CsCl-type potassium bromide, at 4 GPa
functional: DFT (LDA)
average high-frequency dielectric constant: 3.339
n$_∞$ (orientational average): 1.827
signed birefringence (n$_ε$ − n$_ω$): 0.000
measured: KBr (Fm-3m) at ambient pressure: electronic permittivity 2.34, refractive index 1.5898 (at 404.656 nm, 295.15 K)

silver iodide (F$\bar{4}$3m, no. 216)
functional: DFT-PBEsol
remark: doubtful
average high-frequency dielectric constant: 5.550
measured: electronic permittivity 4.9 (zincblende)

boron nitride (F$\bar{4}$3m, no. 216)
functional: DFT (r2SCAN)
average high-frequency dielectric constant: 4.454
n$_∞$ (orientational average): 2.111
signed birefringence (n$_ε$ − n$_ω$): 0.000
measured: electronic permittivity 4.5 (cubic, 300 K), refractive index 2.117 (cubic (zincblende), at 589 nm, 300 K); BN (hexagonal layered (hBN), P63/mmc): size of the birefringence 0.9 (single crystal, at 250 nm, optically negative, imaging spectroscopic ellipsometry)

LiSbO$_2$ (R$\bar{3}$m, no. 166)
functional: DFT-PBE
remark: doubtful
average high-frequency dielectric constant: 6.645

aluminum antimonide (F$\bar{4}$3m, no. 216)
functional: DFT (r2SCAN)
average high-frequency dielectric constant: 10.21
n$_∞$ (orientational average): 3.195
signed birefringence (n$_ε$ − n$_ω$): 0.000
measured: electronic permittivity 10.2 (cubic), refractive index 3.2 (298 K)

Pt$_2$Ti$_2$GeSi (P$\bar{4}$m2, no. 115), +1.5% biaxial strain in the (001) plane, other dimensions held
functional: DFT-PBEsol
remark: doubtful
average high-frequency dielectric constant: 19.04
n$_∞$ (orientational average): 4.363

ordered Si$_{0.5}$Ge$_{0.5}$ (I2$_1$2$_1$2$_1$, no. 24)
functional: DFT-PBEsol
remark: doubtful
average high-frequency dielectric constant: 15.61
n$_∞$ (orientational average): 3.951

ordered Sc$_{0.5}$In$_{0.5}$N (C2/m, no. 12)
functional: DFT (r2SCAN)
average high-frequency dielectric constant: 8.357

cubic perovskite potassium magnesium fluoride, +3% biaxial strain in the (001) plane, other dimensions held
functional: DFT-PBE
average high-frequency dielectric constant: 2.044
n$_∞$ (orientational average): 1.430
signed birefringence (n$_ε$ − n$_ω$): -0.004
measured: unstrained KMgF3 (Pm-3m): electronic permittivity 1.85 (single crystal, infrared reflectivity at room temperature), refractive index 1.404 (powder, at 589 nm, grain immersion)

B1 aluminum nitride
functional: DFT-PBEsol
average high-frequency dielectric constant: 5.155
n$_∞$ (orientational average): 2.270
signed birefringence (n$_ε$ − n$_ω$): 0.000
measured: AlN (P63mc): electronic permittivity 4.6, refractive index 2.15 (at 413.3 nm)

In3Br2I (P-6m2)
functional: DFT-PBE
remark: doubtful
average high-frequency dielectric constant: 6.934
n$_∞$ (orientational average): 2.633

willemite-II silicon nitride (I$\bar{4}$3d, no. 220)
functional: DFT (r2SCAN)
average high-frequency dielectric constant: 4.414
measured: Si3N4 (amorphous): electronic permittivity 4.2

α-gallium nitride
functional: DFT-PBEsol
average high-frequency dielectric constant: 6.057
n$_∞$ (orientational average): 2.461
measured: electronic permittivity 5.35 (wurtzite, high-frequency), refractive index 2.6 (at 400 nm)

rock-salt RbBr (Fm-3m)
functional: revPBE
average high-frequency dielectric constant: 2.320
n$_∞$ (orientational average): 1.523
signed birefringence (n$_ε$ − n$_ω$): 0.000
measured: electronic permittivity 2.34 (298 K), refractive index 1.532 (at 2000 nm)

rutile-type silica
functional: DFT (LDA)
average high-frequency dielectric constant: 3.457
n$_∞$ (orientational average): 1.859
signed birefringence (n$_ε$ − n$_ω$): 0.045
measured: refractive index 1.8 (stishovite, at 589 nm, single value), size of the birefringence 0.027 (stishovite, at 589 nm, uniaxial positive); SiO2 (phase not stated): electronic permittivity 2.37

ordered Hg$_{0.5}$Mg$_{0.5}$S (P3m1, no. 156), -1% uniaxial strain along [0001]
functional: DFT-PBE
remark: doubtful
average high-frequency dielectric constant: 6.619
n$_∞$ (orientational average): 2.573

Al$_3$GaY$_2$N$_6$ (P3m1, no. 156)
functional: DFT (LDA)
remark: doubtful
average high-frequency dielectric constant: 7.911
n$_∞$ (orientational average): 2.813

anatase titanium dioxide, +1% uniaxial strain along [110]
functional: DFT-PBEsol
average high-frequency dielectric constant: 6.738
n$_∞$ (orientational average): 2.596
measured: unstrained TiO2 (anatase, I41/amd): electronic permittivity 6.25 (single crystal, from square of refractive index), refractive index 2.55 (powder)

CdMgSSe (P3m1, no. 156), +1.2% biaxial strain in the (10-10) plane
functional: DFT-PBE
remark: doubtful
average high-frequency dielectric constant: 5.461
n$_∞$ (orientational average): 2.337

cotunnite-type magnesium hydride
functional: DFT (LDA)
average high-frequency dielectric constant: 6.048
n$_∞$ (orientational average): 2.459
measured: MgH2 (P42/mnm): refractive index 1.96 (at 589 nm, greatest principal value)

PdNa$_2$C$_2$ (P$\bar{3}$m1, no. 164)
functional: DFT-PBEsol
remark: doubtful
average high-frequency dielectric constant: 7.907
n$_∞$ (orientational average): 2.812

CuAlTi2O6 (R3), -0.75% biaxial strain in the (0001) plane
functional: DFT (r2SCAN)
remark: doubtful
average high-frequency dielectric constant: 8.294
n$_∞$ (orientational average): 2.880

ordered Mg$_{0.25}$Zn$_{0.75}$O (P3m1, no. 156), -3% uniaxial strain along [0001]
functional: DFT-PBEsol
remark: doubtful
average high-frequency dielectric constant: 4.410
n$_∞$ (orientational average): 2.100

ZnGaS2Cl (P2/m)
functional: DFT-PBE
remark: doubtful
average high-frequency dielectric constant: 6.692